Computed values

Task: estimate the PBEsol+SOC result for L10 CoPt (under biaxial strain of +3% in the (001) plane).
Answer: density of states N(E) averaged over approximately EF ± 0.2 eV 1.290 states/eV per atom, largest on-site spin moment 1.845 μB and highest atom-resolved orbital moment mL in absolute value 0.092 μB
As measured, CoPt (P4/mmm) has an ordered moment of 1.7 μB (for Co, on a powder).

Task: estimate the AM05 result for HfZrPt₂Pd₄ [P4/mmm, #123] (remark: doubtful: the average over energy may be far from the value at the Fermi level itself, and can even change the other way).
Answer: density of states N(E) averaged over approximately EF ± 0.2 eV 0.288 states/eV per atom

Q: What does DFT (r2SCAN) give for Li4MnPd5 [P4/mmm] (remark: not the ground state; doubtful: two programs disagree under PBEsol)?
A: The density of states N(E) averaged over approximately EF ± 0.2 eV is 0.248 states/eV per atom and the largest on-site spin moment is 4.218 μB.

Q: What does DFT (PBEsol) give for Zr₂Ta₃Cr [R3̄m, #166] (under uniaxial strain of +2.4% in the [11̄00] direction)?
A: The density of states N(E) averaged over approximately EF ± 0.2 eV is 1.487 states/eV per atom, the total energy per atom referenced to zero strain is 4.508 meV per atom and the uniaxial stress σ (positive in tension) is 3.485 GPa.

Q: What does vdW-DF2 give for Hf₂MnIn [P4/mmm, #123]?
A: The density of states N(E) averaged over approximately EF ± 0.2 eV is 0.544 states/eV per atom and the average electron speed at the Fermi level is 3.317 10⁵ m/s.

Q: What does DFT (r2SCAN) give for YSc2S3 [P-3m1] (-3% uniaxial strain along [11-20], other dimensions held)?
A: The density of states N(E) averaged over approximately EF ± 0.2 eV is 0.454 states/eV per atom, the total energy per atom referenced to zero strain is 10.03 meV per atom and the uniaxial stress σ (positive in tension) is -5.699 GPa.

Q: What does MS0 give for TiNi [R-3m]?
A: The density of states N(E) averaged over approximately EF ± 0.2 eV is 0.666 states/eV per atom, the average electron speed at the Fermi level is 2.808 10⁵ m/s and the structural energy difference relative to the P4/nmm form is 174.7 meV per atom.

Task: estimate the DFT (PBEsol) result for Ni₆Ga₂Zn [C2/m, #12].
Answer: density of states N(E) averaged over approximately EF ± 0.2 eV 0.888 states/eV per atom

Q: What does DFT (r2SCAN) give for HgSbAs [P3m1, #156]?
A: The density of states N(E) averaged over approximately EF ± 0.2 eV is 0.258 states/eV per atom, the average electron speed at the Fermi level is 7.959 10⁵ m/s, the modulus of rigidity (Hill average) is 10.42 GPa, the modulus of elasticity (Hill average) is 25.46 GPa, the elastic stiffness constant C11 is 63.01 GPa and the elastic stiffness constant C12 is 11.04 GPa.

Task: estimate the r²SCAN+D3(BJ) result for Ti2GaN [P63/mmc] (+0.75% uniaxial strain along [0001]).
Answer: density of states N(E) averaged over approximately EF ± 0.2 eV 0.389 states/eV per atom, total energy per atom referenced to zero strain 0.566 meV per atom and uniaxial stress σ (positive in tension) 1.937 GPa

Task: estimate the DFT (r2SCAN) result for Ca2CoPtN [P4/mmm].
Answer: density of states N(E) averaged over approximately EF ± 0.2 eV 0.392 states/eV per atom, modulus of rigidity (Hill average) 49.93 GPa, modulus of elasticity (Hill average) 128.0 GPa, elastic stiffness constant C11 154.8 GPa, elastic stiffness constant C12 38.07 GPa and elastic stiffness constant C13 50.30 GPa

Q: What does r²SCAN+SOC give for TiCuGa₂ [Cmcm, #63] (with the lattice vectors of ScCuGa₂)?
A: The density of states N(E) averaged over approximately EF ± 0.2 eV is 0.646 states/eV per atom.

Q: What does BLYP give for rock-salt TaC [Fm-3m] (+1.6% uniaxial strain along [110])?
A: The density of states N(E) averaged over approximately EF ± 0.2 eV is 0.338 states/eV per atom, the average electron speed at the Fermi level is 8.950 10⁵ m/s, the total energy per atom referenced to zero strain is 4.226 meV per atom and the uniaxial stress σ (positive in tension) is 7.328 GPa.

Q: What does BEEF-vdW give for Co₄ZnGa₃ [P4/mmm, #123]?
A: The density of states N(E) averaged over approximately EF ± 0.2 eV is 0.405 states/eV per atom.

Q: What does TM give for Ti₂TaCu₆ [P6/mmm, #191] (at 3 gigapascals)?
A: The density of states N(E) averaged over approximately EF ± 0.2 eV is 0.478 states/eV per atom.

Q: What does DFT (LDA) give for KLaTa₂O₆ [Fm3̄m, #225]?
A: The density of states N(E) averaged over approximately EF ± 0.2 eV is 0.293 states/eV per atom.

Q: What does WC give for In3Sb2As [I4/mmm] (+0.8% uniaxial strain along [110])?
A: The density of states N(E) averaged over approximately EF ± 0.2 eV is 0.583 states/eV per atom.

Task: estimate the DFT (PBEsol) result for Ag₂CuAlTe₄ [I4̄, #82] (with the lattice vectors of Ag₂CuAlSe₄).
Answer: density of states N(E) averaged over approximately EF ± 0.2 eV 0.507 states/eV per atom

Q: What does vdW-DF2 give for SrNi₃B [Imma, #74]?
A: The density of states N(E) averaged over approximately EF ± 0.2 eV is 0.458 states/eV per atom.

Q: What does OFR2 give for SrCa₃Rh₂Ag₂N₂ [Fmmm, #69]?
A: The density of states N(E) averaged over approximately EF ± 0.2 eV is 0.400 states/eV per atom.

Q: What does DFT (PBEsol) give for Sn₂Pb₃Si₃ [Amm2, #38] (remark: doubtful: the k-mesh, or the interpolation on it, may be too coarse)?
A: The density of states N(E) averaged over approximately EF ± 0.2 eV is 0.152 states/eV per atom.

Q: What does DFT (r2SCAN) give for Pd₃Al [I4/mmm, #139]?
A: The density of states N(E) averaged over approximately EF ± 0.2 eV is 0.426 states/eV per atom and the average electron speed at the Fermi level is 5.854 10⁵ m/s.

Task: estimate the DFT (PBEsol) result for Fe₅Pt₄Ni [Pmmm, #47] (under biaxial strain of +2.4% in the (001) plane).
Answer: density of states N(E) averaged over approximately EF ± 0.2 eV 0.677 states/eV per atom, spin polarisation in the vicinity of the Fermi level -38.81 %, largest on-site spin moment 2.933 μB, total energy per atom referenced to zero strain 20.78 meV per atom and avg. in-plane stress (+ = tension) 10.21 GPa

Task: estimate the DFT (LDA) result for Co2Ag3Ni3 [Amm2].
Answer: density of states N(E) averaged over approximately EF ± 0.2 eV 1.037 states/eV per atom, spin polarisation in the vicinity of the Fermi level -67.83 % and largest on-site spin moment 1.652 μB

Q: What does DFT (PBEsol) give for Sc₂Cu₂Al₂InSn [Cmmm, #65] (+2.25% biaxial (100) strain at constant perpendicular cell length)?
A: The density of states N(E) averaged over approximately EF ± 0.2 eV is 0.460 states/eV per atom, the total energy per atom referenced to zero strain is 10.98 meV per atom and the avg. in-plane stress (+ = tension) is 4.232 GPa.

Q: What does DFT (PBEsol) give for UNiP₂ [P4/nmm, #129] (+1.5% biaxial (001) strain at constant perpendicular cell length)?
A: The density of states N(E) averaged over approximately EF ± 0.2 eV is 1.310 states/eV per atom, the spin polarisation in the vicinity of the Fermi level is 65.27 %, the largest on-site spin moment is 1.125 μB, the total energy per atom referenced to zero strain is 7.517 meV per atom and the avg. in-plane stress (+ = tension) is 5.101 GPa.

Task: estimate the DFT (r2SCAN) result for Ti₂TaV₃C₄ [P3̄m1, #164].
Answer: density of states N(E) averaged over approximately EF ± 0.2 eV 0.454 states/eV per atom, spin polarisation in the vicinity of the Fermi level 20.63 % and largest on-site spin moment 0.863 μB

Q: What does DFT (PBEsol) give for Co₃Ni₂Cu [C2/m, #12]?
A: The density of states N(E) averaged over approximately EF ± 0.2 eV is 1.001 states/eV per atom, the spin polarisation in the vicinity of the Fermi level is -67.67 % and the largest on-site spin moment is 1.603 μB.

Q: What does DFT (LDA) give for PbSiC₂ [Pmm2, #25]?
A: The density of states N(E) averaged over approximately EF ± 0.2 eV is 0.324 states/eV per atom.

Q: What does vdW-DF3-opt2 give for Zr₂CoGe [P2₁/m, #11] (under biaxial strain of +1% in the (010) plane)?
A: The density of states N(E) averaged over approximately EF ± 0.2 eV is 0.958 states/eV per atom, the total energy per atom referenced to zero strain is 1.887 meV per atom and the avg. in-plane stress (+ = tension) is 1.600 GPa.

Q: What does LDA (VWN) give for LaLiCu2Ni2 [P-3m1]?
A: The density of states N(E) averaged over approximately EF ± 0.2 eV is 0.545 states/eV per atom.

Task: estimate the optB88-vdW result for La2CrCu3P4 [P-4m2] (remark: doubtful).
Answer: density of states N(E) averaged over approximately EF ± 0.2 eV 0.354 states/eV per atom